Ba3Si6O7(CN2)2N4 in P1, triclinic by PBE0 (remark: without LO-TO splitting) -> highest zone-center phonon frequency 2333 cm-1
BaTaNbO6 in P2/m by r2SCANh (remark: without LO-TO splitting) -> highest zone-center phonon frequency 850 cm-1
LiBC (lithium borocarbide) in P6_3/mmc, hexagonal by r2SCAN (remark: without LO-TO splitting) -> highest zone-center phonon frequency 1183 cm-1; vs measured: highest zone-centre phonon 1174 cm⁻¹ (hexagonal layered, powder, 300 K, infrared reflectivity with oscillator fit)
Ca4FeO5 in C2/m, monoclinic by PBEsol+U (remark: without LO-TO splitting) -> highest zone-center phonon frequency 447 cm-1
La9Al5S21 in R3, rhombohedral by r2SCAN (remark: without LO-TO splitting) -> highest zone-center phonon frequency 487 cm-1
Li4Al2Ti5Nb4O25 in P1, triclinic by r2SCAN (remark: without LO-TO splitting) -> highest zone-center phonon frequency 1003 cm-1
DyScS3 in Pnma by r2SCANh (remark: without LO-TO splitting) -> highest zone-center phonon frequency 365 cm-1
Sr8Zr3TiGe4O24 in Pm-3m, cubic by PBE0 (remark: without LO-TO splitting) -> highest zone-center phonon frequency 866 cm-1
Ba9Zr8SnO27 in P-31m by r2SCAN (remark: without LO-TO splitting) -> highest zone-center phonon frequency 780 cm-1
Si2O3 (silicon sesquioxide) in P-62c, hexagonal by r2SCAN (remark: without LO-TO splitting) -> highest zone-center phonon frequency 1155 cm-1
cubic perovskite strontium manganite by r2SCAN+U (remark: without LO-TO splitting) -> highest zone-center phonon frequency 500 cm-1; vs measured: highest zone-centre phonon 508 cm⁻¹ (polycrystal, 95.8% dense, 80 K, Raman)
InAl7N8 in Cm, monoclinic by r2SCANh (remark: without LO-TO splitting) -> highest zone-center phonon frequency 769 cm-1